DFT results

Task: estimate the r2SCAN+rVV10 result for iron aluminum oxide (Fe3AlO6) (R3, No. 146).
Answer: net magnetic moment μ 0.50 μB per atom

Task: estimate the PET-MAD-S 1.6 (machine-learned potential) result for Cd5Se4Te (I-4m2).
Answer: lowest zone-center optical phonon frequency (negative if imaginary) 32.92 1/cm

Task: estimate the PET-MAD-S 1.6 (machine-learned potential) result for TaW (Cmmm).
Answer: atomic volume 16.9 Å³/atom

Q: What does DFT-PBE give for lead copper telluride (PbCuTe2) (P4/mmm, No. 123) (remark: doubtful: it includes the strain energy of another functional's geometry)?
A: The E_f is 0.09 eV atom⁻¹.

Task: estimate the PET-OMat-S (machine-learned potential) result for rubidium gold selenide (RbAu3Se2) (P-3m1, No. 164) (ε_biax = +3.6% in the (0001) plane, all other strains zero).
Answer: total energy per atom referenced to zero strain 4.586 meV per atom and average in-plane stress (tensile positive) 0.555 GPa

Q: What does PW91 give for cubic perovskite CdCsF3 (Pm-3m, No. 221) (-1.6% biaxial strain parallel to (001)) (remark: doubtful)?
A: The orientationally averaged effective hole mass (harmonic average) is 0.948 m₀.

Task: estimate the rev-vdW-DF2 result for tin oxide (SnO) (Pmn2_1, No. 31).
Answer: ρ 5.874 g/cc, average nearest-neighbor distance ⟨d_NN⟩ 2.149 Å, a-axis length 3.365 Å, b-axis lattice constant 5.863 Å, cell length c 3.860 Å and shortest interatomic distance involving Sn 2.149 Å
As measured, SnO (tetragonal, P4/nmm) has a density of 6.446 g/cm³.

Q: What does rev-vdW-DF2 give for NiBrI (R3m, No. 160) (+2% biaxial strain parallel to (0001))?
A: The net magnetic moment μ is 0.00 μB per atom.

Task: estimate the r2SCAN+rVV10 result for Cd3MnSe4 (Pmm2) (remark: doubtful: it includes the strain energy of another functional's geometry).
Answer: E_f -0.77 eV atom⁻¹

Task: estimate the DFT-r2SCAN result for Ti3HfSi3Ge (Pm, No. 6) (remark: doubtful: it includes the strain energy of another functional's geometry).
Answer: E_f -0.76 eV atom⁻¹

Q: What does r2SCAN0 give for monoclinic KO3Cl?
A: The computed min. direct gap is 8.244 eV.
When it is measured, the band gap is 8.0 eV (reflection and photoemission yield spectra).

Task: estimate the DFT-PBEsol result for lithium scandium copper oxide (LiScCu2O4) (P4/mmm, No. 123).
Answer: computed energy band gap 0.00 eV

Task: estimate the PW91 result for Ni2CuAl3 (Pm).
Answer: density of states N(E) averaged over approximately E_F ± 0.2 eV 0.419 states/eV per atom

Task: estimate the DFT-PBEsol result for rhenium boride (Re3B) (Cmcm, No. 63) (uniaxially strained by -1.6% along [100]).
Answer: density of states N(E) averaged over approximately E_F ± 0.2 eV 0.544 states/eV per atom

Task: estimate the DFT-PBEsol result for Y2ScInN4 (R-3m).
Answer: computed min. direct gap 1.440 eV

Task: estimate the DFT-PBEsol result for CdZnHf4O10 (Amm2) (on the lattice of CdZnGe4O10).
Answer: average electron effective mass 0.48 m₀

Q: What does PBE+D3(BJ) give for PbCO4 (I41md)?
A: The E_f is -0.81 eV atom⁻¹.

Task: estimate the DFT-PBEsol result for ordered Ge0.125Si0.875 (Pm, No. 6) (+4.5% shear, axes [010] and [100]) (remark: without LO-TO splitting).
Answer: maximum zone-center phonon frequency (no LO-TO splitting) 499 1/cm

Task: estimate the PBE+D3 result for a two-dimensional crystal of cadmium iodide (CdI2) (biaxially strained in plane by +1.6%).
Answer: CBM depth below vacuum 3.92 eV

Q: What does MACE-MPA-0 (machine-learned potential) give for In2TeO (Ima2, No. 46) (remark: doubtful: it relaxed to a cell whose proportions differ from the given one's by over 8%)?
A: The atomic volume is 29.7 Å³/atom.

Q: What does rev-vdW-DF2 give for zirconium platinum selenide (ZrPt2Se6) (P-3m1, No. 164) (+1.2% biaxial strain parallel to (0001))?
A: The atomic volume is 22.5 Å³/atom.

Task: estimate the DFT-PBEsol result for strontium niobium titanium oxide (Sr2NbTiO6) (P4/mmm, No. 123) (+4.5% biaxial strain parallel to (001)).
Answer: lattice strain perpendicular to the (001) planes -2.045 %

Q: What does SCC-DFTB (tight binding) give for Si-XII (-1% biaxial strain parallel to (0001)) (remark: without LO-TO splitting)?
A: The maximum zone-center phonon frequency (no LO-TO splitting) is 492 1/cm.
Measurements on unstrained Si (diamond cubic, Fd-3m) find a highest zone-centre phonon of 520.4 cm⁻¹ (Raman spectroscopy).

Q: What does DFT (LDA) give for Sn5C3 (P-43m)?
A: The E_f is 1.02 eV atom⁻¹.